Calculated properties

r²SCAN predicts that a sheet of Cr2F3Cl3 (+2.4% uniaxial strain in its plane, at right angles to a shortest lattice vector) has a maximum site-projected spin moment of 2.873 μB.
r²SCAN gives CdVFeO4 (space group Pnma, No. 62) a maximum site-projected spin moment of 4.080 μB.
r²SCAN predicts that CaNi3Pt4O12 (space group Im-3) has a maximum site-projected spin moment of 1.630 μB.
PBE gives Ba2Mn2Sb3Bi (space group Immm, No. 71) ((001) biaxial strain, ε = -3%) a maximum site-projected spin moment of 3.724 μB, a strain energy of 14.52 meV per atom and an average in-plane normal stress (+ tensile, − compressive) of -2.579 GPa.
PBE+U predicts that Cd2Mn3O8 (space group C2/m, No. 12) has a maximum site-projected spin moment of 3.200 μB.
PBE predicts that Cd2MnZnTe4 (space group Cm, No. 8) (+3% [100] uniaxial strain) has a maximum site-projected spin moment of 4.122 μB, a strain energy of 4.557 meV per atom and a tension-positive uniaxial stress of 1.420 GPa.
PBE+U gives CoSeO4F (space group C2/c, No. 15) a maximum site-projected spin moment of 3.130 μB.
PBEsol gives Sr2ZrMnO6 (space group P4/mmm, No. 123) (remark: not the ground state) a maximum site-projected spin moment of 2.817 μB.
In experiments on MnCO3 (R-3c), the ordered moment is 5 μB (calcite, for Mn). LAK predicts that rhodochrosite (manganese carbonate) has a maximum site-projected spin moment of 4.559 μB.
When Fe2SiO4 (Pnma) is measured, the ordered moment is 4.4 μB (single crystal, for Fe, single-crystal neutron diffraction). r²SCAN predicts that fayalite (iron orthosilicate) has a maximum site-projected spin moment of 3.640 μB.
r²SCAN gives Ag6MnV2F18 (space group P-1) a maximum site-projected spin moment of 2.870 μB.
HSEsol predicts that KMgNiO6I (space group P312, No. 149) ((0001) biaxial strain, ε = +2.4%) has a maximum site-projected spin moment of 1.705 μB.
r²SCAN predicts that CrFePbO5 (space group C2/m, No. 12) has a maximum site-projected spin moment of 3.620 μB.
mBJ predicts that CdMnSe2 (space group Pm, No. 6) ((100) biaxial strain, ε = +1%) has a maximum site-projected spin moment of 4.257 μB.
PBE gives Ti4CoGe7 (space group I-4m2) a maximum site-projected spin moment of 1.020 μB.
HSE06 gives Cu2CdSnO4 (space group P-3m1, No. 164) ((0001) biaxial strain, ε = +0.75%) a maximum site-projected spin moment of 0.217 μB.